{"formula": "YNbO4", "sg": "P21/c", "case": "+1.2% uniaxial strain along [001]", "xc": "PET-OMAD-S (machine-learned potential)", "average volume per atom [Å³ per atom]": 13, "measured": "unstrained YNbO4 (C2/c): volume = 12.36 Å³/atom (diffraction)"}
{"formula": "Al2NP", "sg": "P3m1", "case": "at 15 GPa", "xc": "PBE0", "calculated minimum vertical band gap [eV]": 1.110}
{"formula": "Mg4CuO5", "sg": "I4/m", "xc": "MACE-MPA-0 (machine-learned potential)", "lowest zone-center optical phonon frequency (negative if imaginary) [1/cm]": 185.0}
{"formula": "InBNP", "sg": "P-6m2", "xc": "MACE-MPA-0 (machine-learned potential)", "remark": "doubtful: it includes the strain energy of another functional's geometry", "formation enthalpy [eV/atom]": 0.3}
{"formula": "Sr2AlTaO6", "sg": "P4/mmm", "case": "+1.5% biaxial strain in the (110) plane", "xc": "rev-vdW-DF2", "conduction-band effective mass [m0]": 0.43}
{"formula": "Hf5C2N3", "sg": "R-3m", "case": "-1.5% biaxial strain in the (0001) plane", "xc": "GGA-PBE", "average volume per atom [Å³ per atom]": 12}
{"formula": "SrY2CoO5", "sg": "Immm", "case": "+2.4% biaxial strain in the (001) plane", "xc": "GGA-PBEsol", "remark": "doubtful: the k-mesh, or the interpolation on it, may be too coarse", "net magnetization [μB/atom]": 0.2}
{"formula": "CsRbSnBrI5", "sg": "Imm2", "xc": "LAK", "conduction-band effective mass [m0]": 0.27}
{"formula": "Pb3Si5", "sg": "Amm2", "xc": "MACE-MPA-0 (machine-learned potential)", "lowest zone-center optical phonon frequency (negative if imaginary) [1/cm]": 17.72}
{"formula": "PbZnF4", "sg": "Cmc21", "xc": "GGA-PBEsol", "formation enthalpy [eV/atom]": -2.3}
{"formula": "Al2AsSb", "sg": "P3m1", "case": "-2% biaxial strain in the (0001) plane", "xc": "PBE+D2", "calculated E_gap [eV]": 0.4}
{"formula": "defect chalcopyrite ZnGa2S4", "xc": "PBEsol+D3", "remark": "doubtful: it includes the strain energy of another functional's geometry", "formation enthalpy [eV/atom]": -1.0}
{"formula": "K2SeBr6", "sg": "Fm-3m", "case": "+1% biaxial strain in the (001) plane, other dimensions held", "xc": "PET-OMAD-S (machine-learned potential)", "energy relative to the unstrained structure [meV atom⁻¹]": 0.565, "average in-plane stress (σxx + σyy)/2 (tensile > 0) [GPa]": 0.286}
{"formula": "Mo3Cr3Si2", "sg": "R32", "case": "-1.5% uniaxial strain along [0001]", "xc": "GGA-PBEsol", "average volume per atom [Å³ per atom]": 13}
{"formula": "wurtzite GaAs", "sg": "P63mc", "case": "+2% biaxial strain in the (10-10) plane, other dimensions held", "xc": "GGA-PBE", "remark": "without LO-TO splitting", "ω_max(Γ) [1/cm]": 247, "measured": "GaAs (P63mc): highest zone-centre phonon = 267 cm⁻¹ (nanostructure, Raman scattering at room temperature)"}
{"formula": "ZnGaAlO4", "sg": "Imma", "case": "+4.5% biaxial strain in the (100) plane", "xc": "PET-OMat-S+D3(BJ) (machine-learned potential)", "energy relative to the unstrained structure [meV atom⁻¹]": 45.23, "average in-plane stress (σxx + σyy)/2 (tensile > 0) [GPa]": 15.00}